Calculated properties

Ca3BAsO3 [P63/mmc] | PET-OMAD-S+D3(BJ) (machine-learned potential) | cell volume per atom 15.9 Å3/atom
ScLu₃Se₃O₄ [Amm2, No. 38] | r²SCAN (remark: doubtful: the k-mesh, or the interpolation on it, may be too coarse) | average electron effective mass 0.09 mₑ
Ir₂Nb₅Ta [I4/mmm, No. 139] | HSE | ΔHf -0.34 eV atom⁻¹
Pb₃MgS₄ [C2/m, No. 12] | GGA-PBEsol | ΔHf -0.76 eV atom⁻¹
Ga₂InSbAs₂ [Cm, No. 8] | PET-OMAD-S (machine-learned potential) | cell volume per atom 26.3 Å3/atom
HfCa₄Ba₂O₈ [I4/mmm, No. 139] | DFT-LDA (remark: doubtful: the cell and its end members may not have kept one structure) | mixing enthalpy with respect to Fm3̄m Ba₆HfO₈ and Fm3̄m Ca₆HfO₈ 158.4 meV/atom
Ca2SCl2 [P-3m1] | DFT-LDA (remark: without LO-TO splitting) | highest Γ-point phonon frequency 295 cm-1
Cd₂SrF₆ [P3̄1m, No. 162] | GW (G₀W₀@HSE06) | computed bandgap 8.04 eV
Al₄GaN₅ [I4̄, No. 82] | GGA-PBEsol | softest optical mode frequency at q = 0 (negative if unstable) 245.7 cm-1 | ⟨ε∞⟩ 4.861 | mean κ_lat (T = 300 K) 94.67 W/m-K | basal-plane (⊥ c) lattice thermal conductivity at room temperature 97.93 W/m-K | mean phonon thermal conductivity κph at room temperature, excluding phonon-isotope scattering 97.75 W/m-K | long-wavelength refractive index n∞ averaged over polarisation directions 2.205
bismuth selenoiodide (BiSeI) [C2/m, No. 12] | rVV10 (remark: without LO-TO splitting) | highest Γ-point phonon frequency 171 cm-1 [measured: BiSeI (Pnma): highest zone-centre phonon = 181 cm⁻¹ (film, Raman)]
ZnPtLa₂N [P4/mmm, No. 123] | MS-B86bl | density of states within about 0.2 eV of the Fermi energy 0.479 states/eV per atom
L12 InNi₃ | PET-OMat-S (machine-learned potential) | cell volume per atom 13.0 Å3/atom
IrCsTe₂ [R3̄m, No. 166] | SevenNet-l3i5 (machine-learned potential) | C44 16.70 GPa | isotropic Poisson ratio (VRH) 0.333 | aggregate compressional wave velocity VP 3.050 km s⁻¹ | speed of sound (shear waves, polycrystal) 1.527 km s⁻¹ | Debye temperature (elastic) 162.2 K
In3Ga3NPSb4 [Pmm2] | r²SCAN | density 5.650 g/cc | average nearest-neighbor distance 2.415 Å | a-axis length 4.178 Å | lattice parameter b 12.75 Å | unit-cell parameter c 5.989 Å | avg. NN distance (In) 2.295 Å
SnGeO4 [Pmmm] | GGA-PBEsol | ΔHf -1.66 eV atom⁻¹
RhIr₃P₄S₄ [R3, No. 146] | HSE | ΔHf -0.96 eV atom⁻¹
Ba2CaSbBr2Cl [P4/mmm] | r2SCAN+SOC | average electron effective mass 0.45 mₑ
HfTa₃C₄ [Pmmm, No. 47], at the lattice parameters of Ta₃TiC₄ | GGA-PBEsol | EPC constant λ 0.583 | average distance an electron travels between collisions at room temperature 6.438 nm
Ca₄N₂HI [R3̄m, No. 166] | PET-MAD-S 1.6+D3(BJ) (machine-learned potential) | cell volume per atom 18.8 Å3/atom
TlLiKSb [R3m, No. 160] | GGA-PBEsol | cell volume per atom 31.4 Å3/atom
Zn₇HgS₆Te₂ [P3m1, No. 156], +2% (0001) biaxial strain | Stillinger-Weber (force field) | strain energy Es 10.23 meV/atom | avg. in-plane stress (+ = tension) 3.351 GPa
Al₂BAs₃ [I4̄m2, No. 119], +0.75% (001) biaxial strain | PET-OMAD-S+D3(BJ) (machine-learned potential) | strain energy Es 0.886 meV/atom | avg. in-plane stress (+ = tension) 0.979 GPa
TiCrNaS₄ [Cm, No. 8], at 2.5 gigapascals | r²SCAN | softest optical mode frequency at q = 0 (negative if unstable) 40.71 cm-1
PbSnSr₂Si [Pm, No. 6], at the lattice parameters of Sr₂SnSiGe | HSE | computed bandgap 0.00 eV
ScAg5 [F-43m] | r²SCAN | ΔHf -0.04 eV atom⁻¹
CuFr₅O₂Po [P4/mmm, No. 123], uniaxial strain ε = +1% along [110] | GGA-PBEsol | softest optical mode frequency at q = 0 (negative if unstable) 25.28 cm-1
Mg2Zn3O5 [I-4m2], -3% biaxial strain in the (001) plane, other dimensions held | HSE06+BSE | ground-state direct-exciton binding energy 0.504 eV | optical gap (lowest bright exciton) 2.752 eV | refractive index n at 589 nm with electron-hole interaction 1.992
LiNaBF₅ [C2/c, No. 15] | GGA-PBEsol | bulk modulus 28 GPa
ZnZr₅ [P6̄2m, No. 189] | PET-OMAD-S (machine-learned potential) | ΔHf -0.05 eV atom⁻¹
Y₃AsTe₂ [P3̄m1, No. 164] | DFT-LDA | density of states within about 0.2 eV of the Fermi energy 0.447 states/eV per atom
HfSi₅C₆ [R3, No. 146], +1.5% (0001) biaxial strain | r2SCAN+D3(BJ) | computed minimum direct band gap 2.474 eV
Ga₄InAs₂Sb₃ [R3m, No. 160], uniaxial strain ε = +1.5% along [0001] | HISS (remark: doubtful) | computed bandgap 0.40 eV